Calculated properties

[PBEsol+SOC] SrCu3O4 in Cmmm, -1.5% uniaxial strain along [010]: calculated Eg = 0.00 eV
[hybrid DFT (HSE06)] FeHfSb2 in P-3m1: calculated Eg = 0.00 eV
[PBEsol+DMFT] HfNb2Al in P4/mmm: calculated Eg = 0.00 eV
[HISS] InBi5S2Se2Te5 in Cm: calculated Eg = 1.13 eV
[DFT (LDA)] Hf3Zn2In in P4/mmm: calculated Eg = 0.00 eV
[DFT-PBEsol] AgCuIn2Se4 in I-4, +3% shear strain between [001] and [100]: calculated Eg = 0.00 eV; vs experiment: AgCuIn2Se4 (alloy, I-42d): band gap = 1.14 eV (film, optical absorption)
[rSCAN] InGaN2 in P3m1, -3% uniaxial strain along [0001], other dimensions held: calculated Eg = 0.89 eV; vs experiment: In0.5Ga0.5N (alloy, wurtzite, P63mc): band gap = 1.75 eV (film, 295 K, optical absorption)
[HISS+SOC] CaZn3Se4 in R3m: calculated Eg = 2.54 eV